Computed values

Task: estimate the HSE06 result for the manganese tin nitride Mn₃SnN (R3̄m).
Answer: magnetic moment 0.0 μB/atom
Experiment gives Mn3SnN (perovskite, Pm-3m) a saturation moment per atom of 0.396 μB (ferromagnetic, per Mn atom).

Task: estimate the PBE result for the hafnium nickel germanide HfNiGe (Pnma).
Answer: highest spin moment of any atom 0.000 μB

Q: What does PET-OMAD-S (machine-learned potential) give for ordered W₀.₅Mo₀.₅N (Pnnm) (remark: doubtful: the cells may differ in a second way, such as a distortion that only some of them made, so their differences needn't come from the stated change)?
A: The volume per atom is 10 Å³ per atom.

Task: estimate the LAK result for alpha-cesium chloride (Pm3̄m).
Answer: volume per atom 35 Å³ per atom
Experimentally, it has a volume of 35.04 Å³/atom (diffraction).

Task: estimate the SCAN result for TiSi (titanium monosilicide) (Cmmm) (-3% biaxial strain parallel to (001)).
Answer: DOS within ~0.2 eV of E_F 0.482 states/eV per atom

Q: What does WC give for LaScO3 (P3m1)?
A: The calculated band gap is 3.5 eV.
As measured, LaScO3 (Pnma) has a band gap of 6.0 eV (onset of optical conductivity).

Q: What does PBE give for a sheet of tungsten rhenium telluride WReTe₄?
A: The WF is 4.3 eV.

Task: estimate the PBEsol result for the Ti-Ta compound TiTa (Cmmm) (+1% biaxial strain parallel to (001)) (remark: without LO-TO splitting).
Answer: highest-frequency Γ mode without LO–TO splitting 176 cm^-1

Q: What does MACE-MPA-0 (machine-learned potential) give for the Cr-Fe-Co-Ni compound CrFe₂CoNi₈ (P4/mmm)?
A: The volume per atom is 11 Å³ per atom.

Q: What does MACE-MPA-0 (machine-learned potential) give for CaO2 (I4/mmm)?
A: The formation energy is -2.1 eV/atom.
In the lab, it shows a formation enthalpy of -652.7 kJ/mol (298 K).

Q: What does PET-OMat-S (machine-learned potential) give for HS (P4₁2₁2) (remark: doubtful: it includes the strain energy of another functional's geometry)?
A: The formation energy is -0.1 eV/atom.

Task: estimate the PBE result for Ni2In-type Mn2Sn (P63/mmc) (-1% uniaxial strain along [1-100]).
Answer: mean transverse normal strain 0.318 %

Q: What does MACE-MPA-0 (machine-learned potential) give for the manganese ruthenium arsenide MnRuAs (P6̄2m) (-1% biaxial strain parallel to (0001))?
A: The volume per atom is 15 Å³ per atom.
In experiments on unstrained MnRuAs (P-62m), the volume is 14.76 Å³/atom (diffraction).

Q: What does PBE+D3(BJ) give for ordered AlSe₀.₇₅S₀.₂₅ (P3m1)?
A: The lattice parameter a is 3.684 Å, the cell parameter along the c axis is 16.12 Å, the mass per unit volume is 3.303 g/cc, the mean NN distance is 2.418 Å, the shortest Se nearest-neighbour distance is 2.439 Å and the largest Se–ligand distance in the first coordination shell is 2.440 Å.

Task: estimate the r2SCAN result for BaPbZrSnO₆ (F4̄3m).
Answer: calculated direct band gap 3.621 eV

Q: What does PBE give for SnGe₂STe₂ (Cm)?
A: The lattice parameter a is 7.671 Å, the cell parameter along the b axis is 4.205 Å, the cell parameter along the c axis is 10.30 Å, the mass per unit volume is 5.516 g/cc, the mean NN distance is 2.720 Å and the conventional-cell β is 92.55 °.

Task: estimate the PBE result for Al₆As₅Sb (P3m1) (+1% biaxial strain parallel to (0001)).
Answer: (0001) out-of-plane strain -0.483 %

Q: What does r²SCAN+rVV10 give for Ga₃SeS₂ (C2/m) (+0.8% biaxial strain parallel to (010))?
A: The direction-averaged hole mass m_h (harmonic mean) is 0.377 mₑ.

Q: What does MACE-MPA-0 (machine-learned potential) give for a sheet of GeSSe (under an in-plane biaxial strain of +2%)?
A: The total energy per atom referenced to zero strain is 7.917 meV/atom and the average in-plane stress (tensile positive) is 1.677 N/m.

Q: What does MACE-MPA-0 (machine-learned potential) give for the Co-Ni-Al compound CoNiAl₂ (P2/m)?
A: The isotropic shear modulus μ (Hill approximation) is 58.51 GPa, the Young's modulus (Voigt–Reuss–Hill average) is 154.7 GPa, the Poisson's ratio (Hill) is 0.322, the speed of sound (longitudinal, polycrystalline) is 6.207 km/s, the v_t (polycrystal) is 3.178 km/s and the Debye temperature from elastic wave velocities is 459.2 K.

Task: estimate the PBEsol result for the Sr-Mg compound SrMg₃ (P6₃/mmc) (+1.5% biaxial strain parallel to (0001)).
Answer: DOS within ~0.2 eV of E_F 0.697 states/eV per atom and half-trace of the in-plane stress tensor (compression negative) 0.731 GPa

Task: estimate the PBE result for the lithium bismuth sulfide LiBiS₂ (P4/mmm) (+1.5% biaxial strain parallel to (001)).
Answer: (001) out-of-plane strain -0.358 %

Q: What does PBEsol give for T2-MgAl₂C₂ (P3̄m1)?
A: The lattice parameter a is 3.376 Å, the cell parameter along the c axis is 5.770 Å, the mass per unit volume is 2.983 g/cc, the mean NN distance is 2.102 Å, the shortest Mg nearest-neighbour distance is 2.492 Å and the largest Mg–ligand distance in the first coordination shell is 2.806 Å.
As measured, it has a = 3.377 Å.

Q: What does r2SCAN give for TaSbO₅ (I4mm)?
A: The conduction-band effective mass is 1.00 mₑ.